- Ag₃In₅ (Amm2): GGA-PBEsol (remark: doubtful) density of states within about 0.2 eV of the Fermi level 0.296 states/eV per atom
- BeReN₂ (P6₃/mmc): MACE-MPA-0 (machine-learned potential) lowest optical phonon at the zone centre (negative if imaginary) -242.1 cm⁻¹
- Co₃Au₃PdZn (P4mm): GGA-PBE density of states within about 0.2 eV of the Fermi level 0.976 states/eV per atom, spin polarisation near the Fermi level -72.08 %, largest spin moment on one atom 1.882 μB
- ordered MoSe₁.₅Te₀.₅ (P3̄m1): SevenNet-0+D3(BJ) (machine-learned potential) volume 21.2 Å³/atom
- NiAgAl₂ (R3m), +3% equibiaxial strain in (0001), other strain components zero: PW91 (remark: doubtful) energy relative to the unstrained cell 18.84 meV/atom
- Ge9Si7 (Pm), +2.4% biaxial strain in the (100) plane: CHGNet 0.3.0 (machine-learned potential) volume 22.7 Å³/atom
- ordered HgHf₀.₅Zr₀.₅Si (P3̄m1): SevenNet-l3i5 (machine-learned potential) (remark: doubtful: it relaxed to a cell whose proportions differ from the given one's by over 8%; without LO-TO splitting) highest zone-center phonon 241 cm-1
- TiSi₂O₆ (C2), (001) biaxial strain, ε = -1.5%: r2SCAN+D3(BJ) calculated band gap 4.93 eV
- ZnAl2SnO6 (P-3m1): SevenNet-l3i5+D3(BJ) (machine-learned potential) elastic constant C44 47.84 GPa, Poisson's ratio (Hill average) 0.276
- Ni₃Cu₃Sn₂ (Amm2), (001) biaxial strain, ε = -3%: GGA-PBE longest distance from Sn to its first shell of neighbours 2.812 Å, strain normal to the (001) plane 3.838 %
- B₁₃Si₂ (R3̄m): RPBE formation energy 0.25 eV/atom
- rutile vanadium dioxide (P4₂/mnm): MACE-MPA-0 (machine-learned potential) elastic constant C44 84.75 GPa, Poisson's ratio (Hill average) 0.321, longitudinal speed of sound in a polycrystal 8.539 km/s, transverse speed of sound in a polycrystal 4.381 km/s, elastic Debye temperature 670.5 K [expt.: VO2 (P21/c): Debye temperature 700 K (calorimetric, from heat capacity at 50-100 K, vacuum adiabatic calorimetry)]
- Ca₂Mg₂HfScGe₄ (Amm2), +1.6% equibiaxial strain in (001), other strain components zero: GGA-PBE density of states within about 0.2 eV of the Fermi level 0.347 states/eV per atom
- lanthanum zirconate pyrochlore, -0.5% strain applied along the [111] axis: GGA-PBEsol (remark: doubtful) hole mass (harmonic mean over directions) 0.803 m_e
- NiGeSe₂ (P4mm): GGA-PBE mean Fermi velocity 4.256 10⁵ m/s
- hcp copper, (0001) biaxial strain, ε = -1.6%: LDA (VWN) density of states within about 0.2 eV of the Fermi level 0.322 states/eV per atom, mean Fermi velocity 10.11 10⁵ m/s
- 4H-ZnS (P63mc), -1.6% biaxial strain in the (0001) plane: Stillinger-Weber (force field) volume 19.5 Å³/atom [expt.: unstrained ZnS (4-layer polytype, P63mc): volume 19.81 Å³/atom (diffraction)]
- alpha-cristobalite silica: r²SCAN (remark: doubtful: it includes the strain energy of another functional's geometry) formation energy -3.05 eV/atom [expt.: formation enthalpy -907.6 kJ/mol (α-cristobalite, 298.15 K)]
- ordered Sc₀.₅Al₀.₅N (P6̄m2): GGA-PBE (remark: doubtful: it includes the strain energy of another functional's geometry) formation energy -1.39 eV/atom
- α-tin monoxide: r2SCAN+D3(BJ) volume 17.2 Å³/atom [expt.: volume 18.13 Å³/atom (296 K, diffraction)]
- soda niter (sodium nitrate), (0001) biaxial strain, ε = -1%: GGA-PBE volume 13.0 Å³/atom [expt.: unstrained NaNO3 (R-3c): volume 12.28 Å³/atom (diffraction)]
- Al5InSb6 (P31m): optB88-vdW electron effective mass 0.16 m_e
- zinc-blende gallium bismuthide (F4̄3m), (110) biaxial strain, ε = -3%: PET-MAD-S 1.6 (machine-learned potential) lowest optical phonon at the zone centre (negative if imaginary) 192.2 cm⁻¹
- Bi2Se2Te, sheet: HSEsol electron affinity 4.77 eV
- Cu3AgCl4 (P-43m): r²SCAN electron effective mass 0.27 m_e
- rock-salt SnSe (Fm-3m): DFT-LDA longitudinal speed of sound in a polycrystal 4.085 km/s, transverse speed of sound in a polycrystal 2.331 km/s, elastic Debye temperature 261.9 K [expt.: SnSe (Pnma): transverse speed of sound 1250 m/s (ultrasonic pulse echo); SnSe (phase not stated): Debye temperature 210 K (80 K); SnSe (α, Pnma): longitudinal speed of sound 2717 m/s, or 2.717 km/s]
- manganese tungstate (Cmmm), ferromagnetic: revPBE magnetic moment 0.72 μB/atom
- lithium arsenide (P6₃/mmc), same cell size and shape as Li₃Sb: GW (G0W0 from PBE) calculated band gap 1.35 eV
- Ba₂TeO₅ (C2/c): SevenNet-0 (machine-learned potential) formation energy -2.10 eV/atom
- CoCrCl₆, isolated sheet, same cell size and shape as TiCrCl₆: GGA-PBEsol electron affinity 5.54 eV
- Sn₄GeSi₇ (Cm): DFT-LDA (remark: doubtful: it includes the strain energy of another functional's geometry) formation energy 0.16 eV/atom
- RuFe₂Pd (P4/mmm), -2.4% strain applied along the [100] axis: MACE-MPA-0 (machine-learned potential) energy relative to the unstrained cell -0.139 meV/atom, uniaxial stress, positive in tension 1.642 GPa